crystal & space group & system & theory & remark & result & lab value \\
\hline
Si2SbAs3O14 & P3 & - & HSEsol & doubtful: it includes the strain energy of another functional's geometry & mixing energy relative to SiSb2O7 and SiAs2O7 in the P63/m structure 9.350 meV atom⁻¹ & - \\
Cd3SeTe2 & P3m1, trigonal & Cl_Se defect (site 1 of 2), 1/6 substitution & PBEsol & - & lattice constant a 4.526 Å; c 21.98 Å; average distance from the dopant site to its 4 nearest neighbors 2.837 Å; lattice volume change on a per-atom basis 1.020 % & - \\
Br2Cl3Na5 & C2/m, monoclinic & (001) slab, film thickness 12.8 Å & PBE+D3 & - & ionisation energy 6.58 eV & - \\
hafnium zirconium niobium nitride Hf2Zr2NbN5 & R3m, rhombohedral & O_N defect (next to 3 Hf and 3 Nb), 1/20 substitution & r2SCAN+D3(BJ) & - & electronic DOS in a window of about ±0.4 eV centered on the Fermi energy 0.298 states/eV per atom & - \\
CdCl2 & - & In substituting for Cd in a sheet, 14.3% In & HSE06@PBE & - & CBM depth below vacuum 4.74 eV & - \\
alpha-Bi2O3 & P2_1/c, monoclinic & (010) slab, film thickness 4.0 Å & PBE+D4 & doubtful: it includes the strain energy of another functional's geometry & surface energy σ 0.49 J/m2 & - \\
rock-salt CsH & - & - & PBE & - & V/N 33.9 Å³ per atom & volume = 32.40 Å³/atom (diffraction) \\
cesium palladium fluoride Cs2PdF6 & Fm-3m, cubic & (110) slab, film thickness 9.5 Å & PBEsol & - & surface energy σ 0.15 J/m2 & - \\